NiCs₃F₆ (space group P1̄); r2SCAN meta-GGA; net magnetization 0.30 μ_B/atom
AlBi₂ScO₆ (space group R3); DFT (PBE) (remark: doubtful); harmonic mean of the directional hole effective masses 1.076 m0
Pb₂SnCGe₂ (space group I4̄m2); PET-OMAD-S (machine-learned potential) (remark: without LO-TO splitting); top zone-centre optical mode 402 1/cm
AgCuAl (space group Imm2), +2% uniaxial strain along [001]; DFT (PBE); a 3.135 Å; b lattice parameter 3.135 Å; c 9.061 Å; ρ_calc 7.398 g/cm^3; mean nearest-neighbour (NN) spacing 2.620 Å; shortest Cu–neighbor distance in the first coordination shell 2.556 Å
GaScY₂N₄ (space group P2/m); PET-OMAD-S+D3(BJ) (machine-learned potential) (remark: without LO-TO splitting); top zone-centre optical mode 633 1/cm
Ag₂CO₃ (space group P2₁/m); r2SCAN meta-GGA; volume per atom 12.5 Å³ per atom; vs expt.: volume = 12.57 Å³/atom (diffraction)
ordered W₀.₅Mo₀.₅O₃ (space group Cmm2), +1.5% [001] uniaxial strain; r2SCAN meta-GGA; volume per atom 14.2 Å³ per atom
Ta3N5 (space group Imm2), +1.5% biaxial strain in the (001) plane; DFT (PBEsol); computed minimum direct band gap 1.284 eV
omeiite (OsAs2) (space group Pnnm); r2SCAN meta-GGA; computed minimum direct band gap 1.096 eV
ZnSnSeTe (space group Pm); revTPSS (remark: doubtful: it includes the strain energy of another functional's geometry); E_form -0.32 eV/atom
CaHgC2O6 (space group R-3); AM05+U; electron effective mass m* 0.97 m0
PbSb₂Te₄ (space group R3̄m), (0001)-plane biaxial strain: +4.5%; optB88-vdW (remark: doubtful: the gap is so narrow that the bands may be crossed or inverted); computed minimum direct band gap 0.072 eV